First-principles data

Formula & Space group & System & Functional & Remark & Result & measured \\
\hline
MoTe2 & P63mc & - & rVV10 & - & calculated minimum vertical band gap 0.950 eV & MoTe2 (P63/mmc): smallest direct gap = 1.03 eV (room-temperature photoluminescence) \\
PtIn5 & I4/mcm & (110) surface, 10.5 Å film & vdW-DF-C09 & - & work function 3.95 eV & - \\
BHf$_3$Se$_3$ (0 1 0) & P2$_1$/m & slab thickness = 8.9 Å & DFT (PBEsol) & - & surface energy σ 1.49 J/m^2 & - \\
HfTiN2 & C2/m & (100) surface, 4.6 Å film & DFT-LDA & - & work function 3.70 eV & - \\
C$_3$OTi$_4$ (11$\bar{2}$0) & R$\bar{3}$m & slab thickness = 6.1 Å & DFT (PBEsol) & - & surface energy σ 3.36 J/m^2 & - \\
Sc2FePt & P4/mmm & (110) surface, 6.7 Å film & r2SCAN meta-GGA & - & surface energy σ 1.47 J/m^2 & - \\
beta-KP$_2$BiSe$_6$ & - & - & HSE06 hybrid DFT & - & a-axis lattice constant 7.031 angstrom; unit-cell edge length b 7.929 angstrom; cell length c 10.44 angstrom & - \\
AuSn$_3$Sr$_2$Zn$_4$ & C222 & Cd at the Zn position (site 2 of 3), 1 out of 12 & HSE06 hybrid DFT & - & ΔE$_{sub}$ 0.08 eV & - \\
Ge$_4$Pd$_3$ (11$\bar{2}$0) & R$\bar{3}$m & slab thickness = 7.9 Å & HSE06 hybrid DFT & - & D(E) averaged from about 0.2 eV below to about 0.2 eV above E$_F$ 0.359 states/eV per atom & - \\
O$_4$TaY (1 0 0) & Pmn2$_1$ & slab thickness = 10.6 Å & r2SCAN meta-GGA & doubtful: the cells may differ in a second way, such as a distortion that only some of them made, so their differences needn't come from the stated change & surface energy σ 0.82 J/m^2 & - \\
Mg$_2$O$_4$Si & P$\bar{3}$m1 & Br at the O position (site 1 of 2), 1 out of 24 & optB86b-vdW & doubtful: it includes the strain energy of another functional's geometry & ΔE$_{sub}$ 9.72 eV & - \\
HfMnRhTi & P4mm & - & HSE06 hybrid DFT & - & D(E) averaged from about 0.4 eV below to about 0.4 eV above E$_F$ 0.201 states/eV per atom & - \\
Ti3NbPt12 & P4/mmm & neutral He interstitial, 32-atom cell, from the pure elements & r²SCAN+SOC & doubtful: it includes the strain energy of another functional's geometry & energy of formation 4.17 eV & - \\
HfNTi & P3m1 & O at the N position, 1 out of 9 & r²SCAN+D3(BJ)-ATM & - & D(E) averaged from about 0.4 eV below to about 0.4 eV above E$_F$ 0.661 states/eV per atom & - \\
Nb$_3$Ni$_2$ & I4/mmm & neutral antisite Ni on the Nb sublattice (14-fold site), supercell of 25 atoms, under niobium-rich conditions & MACE-MPA-0 (machine-learned potential) & - & energy of formation 0.81 eV & - \\
Ba$_2$In$_6$Sn (11$\bar{2}$0) & P$\bar{3}$m1 & slab thickness = 13.5 Å & r2SCAN meta-GGA & - & D(E) averaged from about 0.2 eV below to about 0.2 eV above E$_F$ 0.405 states/eV per atom & - \\
AuO$_2$Y & R$\bar{3}$m & - & MACE-MPA-0 (machine-learned potential) & - & c$_{44}$ 17.51 GPa; ν (Hill average) 0.369 & - \\
Sc6Zr2Ag & P-62m & (10-10) surface, 14.6 Å film & BEEF-vdW & doubtful: it includes the strain energy of another functional's geometry & surface energy σ 1.55 J/m^2 & - \\
AuRuZn$_2$ & P4/mmm & neutral Au vacancy, 32 atoms per supercell & HSE06 hybrid DFT & - & D(E) averaged from about 0.4 eV below to about 0.4 eV above E$_F$ 0.305 states/eV per atom & - \\
As$_2$Cu$_2$O$_7$ & C2/c & - & r²SCAN+D3(BJ)-ATM & not the ground state & maximum spin magnetic moment on a single atom 0.729 μB & - \\
Cd$_3$MgTe$_4$ (0 1 0) & Cm & slab thickness = 6.9 Å & DFT (PBEsol) & - & electron affinity (EA) 3.53 eV & - \\
IrNb$_4$Pd$_3$Si$_4$ & Pm & neutral interstitial C, 24 atoms per supercell & DFT-LDA & - & D(E) averaged from about 0.4 eV below to about 0.4 eV above E$_F$ 0.536 states/eV per atom & - \\
Bi$_2$Mn$_2$Ra & I4/mmm & neutral Ra vacancy, 25 atoms per supercell & DFT (PBEsol) & - & D(E) averaged from about 0.4 eV below to about 0.4 eV above E$_F$ 0.475 states/eV per atom; total magnetic moment per cell 0.000 μB; maximum spin magnetic moment on a single atom 3.836 μB & - \\
Ga$_3$Mg$_3$Ni$_2$Pd & P$\bar{6}$ & - & PBEsol+DMFT & - & max. long-lived d moment (PM state) 0.096 μB; largest instantaneous d-shell magnetic moment 0.958 μB; mass enhancement factor 1.123 & - \\